Calculated properties

r2SCAN gives Pd2AlGa [P4/mmm] (remark: without LO-TO splitting) a highest Γ-point phonon frequency of 250 cm^-1.

r2SCAN gives β-gallium sesquioxide [C2/m, No. 12] (-2% (001) biaxial strain) (remark: without LO-TO splitting) a highest Γ-point phonon frequency of 773 cm^-1. In the lab, unstrained Ga2O3 (monoclinic beta, C2/m) shows a highest zone-centre phonon of 766.9 cm⁻¹ (single crystal, 293 K, polarized micro-Raman).